Calculated properties

open-framework Si (Si24) (Cmcm) by r²SCAN → bulk modulus B0 91 GPa [measured: bulk modulus = 91 GPa (powder, synchrotron X-ray diffraction in a diamond anvil cell)]
CaCoRuO6 (P312) by r2SCAN+U → bulk modulus B0 114 GPa
Y4GeTe2S (P2/m, #10) by r2SCAN+rVV10 → bulk modulus B0 74 GPa
Ba4Hf3TiO12 (Amm2) by r²SCAN → bulk modulus B0 158 GPa
YCr3(BO3)4 (R32) by r2SCAN+U → bulk modulus B0 193 GPa
Pt6PdCa2SrB2 (R-3m, #166) by r²SCAN → bulk modulus B0 142 GPa
intermetallic CaZn4Ga3 (P4/mmm, #123) by r²SCAN → bulk modulus B0 68 GPa
lanthanum palladium selenide La5PdSe4 (I4/mmm, #139) by r2SCAN+rVV10 → bulk modulus B0 73 GPa